At the PET-OMat-S+D3(BJ) (machine-learned potential) level, hexagonal ZrSiC<sub>2</sub> in #186 shows a Voigt–Reuss–Hill shear modulus of 47.85 GPa, a Hill Young's modulus E<sub>H</sub> of 130.5 GPa, an elastic tensor component C<sub>11</sub> of 255.1 GPa, an elastic tensor component C<sub>12</sub> of 105.0 GPa, an elastic tensor component C<sub>13</sub> of 95.88 GPa and an elastic tensor component C<sub>33</sub> of 339.9 GPa.
According to DFT (PBEsol), beta-MoSi2 in P6222 has a Voigt–Reuss–Hill shear modulus of 158.8 GPa, a Hill Young's modulus E<sub>H</sub> of 384.5 GPa, an elastic tensor component C<sub>11</sub> of 435.7 GPa, an elastic tensor component C<sub>12</sub> of 80.91 GPa, an elastic tensor component C<sub>13</sub> of 130.1 GPa and an elastic tensor component C<sub>33</sub> of 443.1 GPa. Experimentally, MoSi2 (I4/mmm) has a Young's modulus of 440 GPa (at room temperature). Experimentally, MoSi2 (tetragonal, I4/mmm) has a shear modulus of 166.5 GPa (about 96% dense, 6.041 g/cc).
According to SevenNet-l3i5 (machine-learned potential), tetragonal CoRh<sub>2</sub>NiAl<sub>4</sub> in #107 has a Voigt–Reuss–Hill shear modulus of 52.26 GPa, a Hill Young's modulus E<sub>H</sub> of 142.8 GPa, an elastic tensor component C<sub>11</sub> of 263.8 GPa, an elastic tensor component C<sub>12</sub> of 109.6 GPa, an elastic tensor component C<sub>13</sub> of 156.7 GPa and an elastic tensor component C<sub>33</sub> of 223.2 GPa.
At the PET-OMat-S+D3(BJ) (machine-learned potential) level, trigonal Bi<sub>5</sub>SbSe<sub>2</sub>Te<sub>7</sub> in #156 shows a Voigt–Reuss–Hill shear modulus of 17.73 GPa, a Hill Young's modulus E<sub>H</sub> of 46.10 GPa, an elastic tensor component C<sub>11</sub> of 66.84 GPa, an elastic tensor component C<sub>12</sub> of 22.55 GPa, an elastic tensor component C<sub>13</sub> of 30.21 GPa and an elastic tensor component C<sub>33</sub> of 47.88 GPa.
According to Tersoff (force field), Ge3Si7 in Imm2 has a Voigt–Reuss–Hill shear modulus of 54.71 GPa, a Hill Young's modulus E<sub>H</sub> of 136.7 GPa, a VRH Poisson's ratio of 0.249, an empirically predicted hardness H<sub>V</sub> of 8.262 GPa, a v<sub>L</sub> (polycrystal) of 7.027 km s⁻¹ and a polycrystalline transverse sound velocity of 4.063 km s⁻¹.
At the PET-OMAD-S (machine-learned potential) level, Hg₄SSeTe₂ in #156 shows a Voigt–Reuss–Hill shear modulus of 11.98 GPa, a Hill Young's modulus E<sub>H</sub> of 33.01 GPa, an elastic tensor component C<sub>11</sub> of 60.60 GPa, an elastic tensor component C<sub>12</sub> of 40.09 GPa, an elastic tensor component C<sub>13</sub> of 31.52 GPa and an elastic tensor component C<sub>33</sub> of 78.33 GPa.
At the DFT (LDA) level, cubic BaSnO<sub>3</sub> in #221 shows a Voigt–Reuss–Hill shear modulus of 102.9 GPa, a Hill Young's modulus E<sub>H</sub> of 255.8 GPa, an elastic tensor component C<sub>11</sub> of 310.9 GPa, an elastic tensor component C<sub>12</sub> of 92.79 GPa and an elastic tensor component C<sub>44</sub> of 99.04 GPa. Experimentally, it has a shear modulus of 99.9 GPa (cubic, ceramic, 298 K, about 95% dense) and a Young's modulus of 244 GPa (powder, ultrasonic pulse-echo).
At the MACE-MPA-0 (machine-learned potential) level, rhombohedral FeCoAl<sub>2</sub>As<sub>2</sub> in #166 shows a Voigt–Reuss–Hill shear modulus of 38.71 GPa, a Hill Young's modulus E<sub>H</sub> of 100.3 GPa, an elastic tensor component C<sub>11</sub> of 129.6 GPa, an elastic tensor component C<sub>12</sub> of 64.47 GPa, an elastic tensor component C<sub>13</sub> of 58.36 GPa and an elastic tensor component C<sub>33</sub> of 115.4 GPa.
According to PET-OMat-S (machine-learned potential), VMoC2 in R-3m has a Voigt–Reuss–Hill shear modulus of 183.6 GPa, a Hill Young's modulus E<sub>H</sub> of 454.3 GPa, an elastic tensor component C<sub>11</sub> of 521.5 GPa, an elastic tensor component C<sub>12</sub> of 152.6 GPa, an elastic tensor component C<sub>13</sub> of 185.2 GPa and an elastic tensor component C<sub>33</sub> of 502.6 GPa.
According to PET-OMat-S (machine-learned potential), cubic RuGe in #221 has a Voigt–Reuss–Hill shear modulus of 66.77 GPa, a Hill Young's modulus E<sub>H</sub> of 180.3 GPa, an elastic tensor component C<sub>11</sub> of 374.0 GPa, an elastic tensor component C<sub>12</sub> of 113.3 GPa, an elastic tensor component C<sub>44</sub> of 41.18 GPa and a VRH Poisson's ratio of 0.350.
According to BLYP, wurtzite AlN in P63mc has a Voigt–Reuss–Hill shear modulus of 127.2 GPa, a Hill Young's modulus E<sub>H</sub> of 309.2 GPa, an elastic tensor component C<sub>11</sub> of 365.7 GPa, an elastic tensor component C<sub>12</sub> of 109.3 GPa and an elastic tensor component C<sub>13</sub> of 78.26 GPa. Experiment gives it a shear modulus of 137 GPa (ceramic, 298 K, hot-pressed), a Young's modulus of 308 GPa (298 K), a C11 of 410 GPa, a C12 of 148.5 GPa (single crystal, 300 K) and a C13 of 99 GPa.
According to DFT (PBEsol), trigonal In<sub>3</sub>NP<sub>2</sub> in #156 (remark: doubtful) has a Voigt–Reuss–Hill shear modulus of 25.70 GPa, a Hill Young's modulus E<sub>H</sub> of 69.40 GPa, an elastic tensor component C<sub>11</sub> of 110.3 GPa, an elastic tensor component C<sub>12</sub> of 59.41 GPa, an elastic tensor component C<sub>13</sub> of 54.29 GPa and an elastic tensor component C<sub>33</sub> of 139.4 GPa.
At the SevenNet-l3i5 (machine-learned potential) level, tetragonal Mg<sub>3</sub>In<sub>2</sub>O<sub>5</sub>F<sub>2</sub> in #139 shows a Voigt–Reuss–Hill shear modulus of 24.29 GPa, a Hill Young's modulus E<sub>H</sub> of 68.35 GPa, an elastic tensor component C<sub>11</sub> of 178.4 GPa, an elastic tensor component C<sub>12</sub> of 129.8 GPa, an elastic tensor component C<sub>13</sub> of 81.80 GPa and an elastic tensor component C<sub>33</sub> of 165.7 GPa.
According to PET-OMat-S (machine-learned potential), trigonal MnRuCo<sub>2</sub>Pb<sub>2</sub> in #164 has a Voigt–Reuss–Hill shear modulus of 40.09 GPa, a Hill Young's modulus E<sub>H</sub> of 108.9 GPa, an elastic tensor component C<sub>11</sub> of 207.1 GPa, an elastic tensor component C<sub>12</sub> of 99.38 GPa, an elastic tensor component C<sub>13</sub> of 100.1 GPa and an elastic tensor component C<sub>33</sub> of 152.2 GPa.
According to MACE-MPA-0 (machine-learned potential), hexagonal CdIn<sub>2</sub>GeO<sub>6</sub> in #187 has a Voigt–Reuss–Hill shear modulus of 27.47 GPa, a Hill Young's modulus E<sub>H</sub> of 74.06 GPa, an elastic tensor component C<sub>11</sub> of 188.1 GPa, an elastic tensor component C<sub>12</sub> of 152.1 GPa, an elastic tensor component C<sub>13</sub> of 44.71 GPa and an elastic tensor component C<sub>33</sub> of 62.10 GPa.
According to DFT (PBEsol), trigonal AlBN<sub>2</sub> in #156 has a Voigt–Reuss–Hill shear modulus of 141.6 GPa, a Hill Young's modulus E<sub>H</sub> of 358.0 GPa, an elastic tensor component C<sub>11</sub> of 435.7 GPa, an elastic tensor component C<sub>12</sub> of 162.2 GPa and an elastic tensor component C<sub>13</sub> of 115.0 GPa.
According to SevenNet-0 (machine-learned potential), monoclinic W<sub>5</sub>Mo<sub>3</sub> in #3 has a Voigt–Reuss–Hill shear modulus of 24.34 GPa, a Hill Young's modulus E<sub>H</sub> of 71.05 GPa, a VRH Poisson's ratio of 0.459, a v<sub>L</sub> (polycrystal) of 4.568 km s⁻¹, a polycrystalline transverse sound velocity of 1.253 km s⁻¹ and a θ<sub>D</sub> from elastic constants of 168.3 K.
At the PET-OMAD-S+D3(BJ) (machine-learned potential) level, Hf4ZrS2Se8 in P-3m1 shows a Voigt–Reuss–Hill shear modulus of 32.74 GPa, a Hill Young's modulus E<sub>H</sub> of 79.00 GPa, an elastic tensor component C<sub>11</sub> of 116.6 GPa, an elastic tensor component C<sub>12</sub> of 23.32 GPa, an elastic tensor component C<sub>13</sub> of 17.61 GPa and an elastic tensor component C<sub>33</sub> of 67.75 GPa.
At the DFT (PBEsol) level, monoclinic MgSiTa<sub>2</sub>O<sub>8</sub> in #3 shows a Voigt–Reuss–Hill shear modulus of 95.26 GPa, a Hill Young's modulus E<sub>H</sub> of 247.5 GPa, a VRH Poisson's ratio of 0.299, a v<sub>L</sub> (polycrystal) of 6.700 km s⁻¹ and a polycrystalline transverse sound velocity of 3.586 km s⁻¹.
At the SevenNet-0 (machine-learned potential) level, Cd2AsCl in P3m1 shows a Voigt–Reuss–Hill shear modulus of 7.18 GPa, a Hill Young's modulus E<sub>H</sub> of 19.66 GPa, an elastic tensor component C<sub>11</sub> of 51.37 GPa, an elastic tensor component C<sub>12</sub> of 35.92 GPa, an elastic tensor component C<sub>13</sub> of 12.52 GPa and an elastic tensor component C<sub>33</sub> of 26.17 GPa.
According to DFT (PBE), stishovite (SiO<sub>2</sub>) has a Voigt–Reuss–Hill shear modulus of 201.6 GPa, a Hill Young's modulus E<sub>H</sub> of 484.2 GPa, an elastic tensor component C<sub>11</sub> of 391.4 GPa, an elastic tensor component C<sub>12</sub> of 164.4 GPa and an elastic tensor component C<sub>13</sub> of 176.3 GPa. In experiments on it, the shear modulus is 220 GPa (stishovite, 298 K, Voigt-Reuss-Hill average), the Young's modulus is 536.2 GPa (single crystal, Hill average of measured single-crystal constants), the C11 is 453 GPa (stishovite (rutile structure), 298 K), the C12 is 211 GPa (stishovite (rutile structure), 298 K) and the C13 is 192 GPa (single crystal, Brillouin scattering).
At the DFT (LDA) level, tausonite (SrTiO<sub>3</sub>) shows a Voigt–Reuss–Hill shear modulus of 128.8 GPa, a Hill Young's modulus E<sub>H</sub> of 318.4 GPa, an elastic tensor component C<sub>11</sub> of 386.3 GPa, an elastic tensor component C<sub>12</sub> of 108.1 GPa and an elastic tensor component C<sub>44</sub> of 122.4 GPa. In experiments on it, the shear modulus is 117 GPa (cubic perovskite), the Young's modulus is 285 GPa, the C11 is 311.6 GPa (cubic perovskite, single crystal, 295 K, resonant ultrasound spectroscopy), the C12 is 105 GPa (cubic) and the C44 is 124 GPa (cubic perovskite, 298 K).
At the PET-MAD-S 1.6+D3(BJ) (machine-learned potential) level, antifluorite Mg<sub>2</sub>Sn in #225 shows a Voigt–Reuss–Hill shear modulus of 33.92 GPa, a Hill Young's modulus E<sub>H</sub> of 81.64 GPa, an elastic tensor component C<sub>11</sub> of 84.83 GPa, an elastic tensor component C<sub>12</sub> of 26.39 GPa, an elastic tensor component C<sub>44</sub> of 37.47 GPa and a VRH Poisson's ratio of 0.203. Experimentally, Mg2Sn (Fm-3m) has a shear modulus of 34.2 GPa (single crystal, isotropic average of measured single-crystal elastic constants), a C11 of 82 GPa, a C12 of 20.8 GPa and a C44 of 36.6 GPa (300 K).
At the PET-OMat-S (machine-learned potential) level, tetragonal Mn<sub>2</sub>RhPd in #123 (remark: not the ground state) shows a Voigt–Reuss–Hill shear modulus of 65.79 GPa, a Hill Young's modulus E<sub>H</sub> of 168.3 GPa, an elastic tensor component C<sub>11</sub> of 182.2 GPa, an elastic tensor component C<sub>12</sub> of 104.3 GPa, an elastic tensor component C<sub>13</sub> of 93.87 GPa and an elastic tensor component C<sub>33</sub> of 193.1 GPa.
At the MACE-MPA-0 (machine-learned potential) level, hexagonal Eu<sub>2</sub>AgCuSb<sub>2</sub> in #187 shows a Voigt–Reuss–Hill shear modulus of 26.31 GPa, a Hill Young's modulus E<sub>H</sub> of 67.49 GPa, an elastic tensor component C<sub>11</sub> of 107.3 GPa, an elastic tensor component C<sub>12</sub> of 50.25 GPa, an elastic tensor component C<sub>13</sub> of 34.98 GPa and an elastic tensor component C<sub>33</sub> of 51.99 GPa.
According to SevenNet-0 (machine-learned potential), monoclinic IrCoNi<sub>2</sub>Si<sub>4</sub> in #6 has a Voigt–Reuss–Hill shear modulus of 49.92 GPa and a Hill Young's modulus E<sub>H</sub> of 136.8 GPa.
At the PET-OMat-S (machine-learned potential) level, AuCuSn2 in Imm2 shows a Voigt–Reuss–Hill shear modulus of 27.87 GPa and a Hill Young's modulus E<sub>H</sub> of 74.46 GPa.
According to PET-OMat-S (machine-learned potential), orthorhombic Co<sub>7</sub>Ni in #25 has a Voigt–Reuss–Hill shear modulus of 94.89 GPa, a Hill Young's modulus E<sub>H</sub> of 236.5 GPa, a VRH Poisson's ratio of 0.246, a v<sub>L</sub> (polycrystal) of 5.577 km s⁻¹, a polycrystalline transverse sound velocity of 3.236 km s⁻¹ and a θ<sub>D</sub> from elastic constants of 483.7 K.
At the GFN1-xTB (tight binding) level, tetragonal InGa<sub>6</sub>YN<sub>8</sub> in #111 shows a Voigt–Reuss–Hill shear modulus of 35.63 GPa, a Hill Young's modulus E<sub>H</sub> of 95.02 GPa, an elastic tensor component C<sub>11</sub> of 134.0 GPa, an elastic tensor component C<sub>12</sub> of 73.20 GPa, an elastic tensor component C<sub>13</sub> of 77.24 GPa and an elastic tensor component C<sub>33</sub> of 132.3 GPa.
At the MACE-MPA-0+D3(BJ) (machine-learned potential) level, rhombohedral GeZrO<sub>4</sub> in #166 (remark: doubtful: it relaxed to a cell whose proportions differ from the given one's by over 8%) shows a Voigt–Reuss–Hill shear modulus of 73.07 GPa, a Hill Young's modulus E<sub>H</sub> of 197.4 GPa, an elastic tensor component C<sub>11</sub> of 313.2 GPa, an elastic tensor component C<sub>12</sub> of 169.7 GPa, an elastic tensor component C<sub>13</sub> of 190.7 GPa and an elastic tensor component C<sub>33</sub> of 261.8 GPa.
According to SevenNet-l3i5+D3(BJ) (machine-learned potential), tetragonal Li<sub>2</sub>MgSb<sub>2</sub>O<sub>7</sub> in #139 has a Voigt–Reuss–Hill shear modulus of 69.31 GPa, a Hill Young's modulus E<sub>H</sub> of 172.0 GPa, an elastic tensor component C<sub>11</sub> of 321.0 GPa, an elastic tensor component C<sub>12</sub> of 68.69 GPa, an elastic tensor component C<sub>13</sub> of 58.02 GPa and an elastic tensor component C<sub>33</sub> of 111.3 GPa.
At the DFT (LDA) level, wurtzite InN in P63mc shows a Voigt–Reuss–Hill shear modulus of 55.33 GPa, a Hill Young's modulus E<sub>H</sub> of 147.4 GPa, an elastic tensor component C<sub>11</sub> of 226.4 GPa, an elastic tensor component C<sub>12</sub> of 118.0 GPa, an elastic tensor component C<sub>13</sub> of 96.28 GPa and an elastic tensor component C<sub>33</sub> of 238.8 GPa. In experiments on InN (P63mc), the C12 is 104 GPa (298 K). In experiments on InN (P63mc), the C11 is 225 GPa (film, grazing-incidence inelastic x-ray scattering), the C13 is 108 GPa (film, grazing-incidence inelastic x-ray scattering) and the C33 is 265 GPa (film, grazing-incidence inelastic x-ray scattering).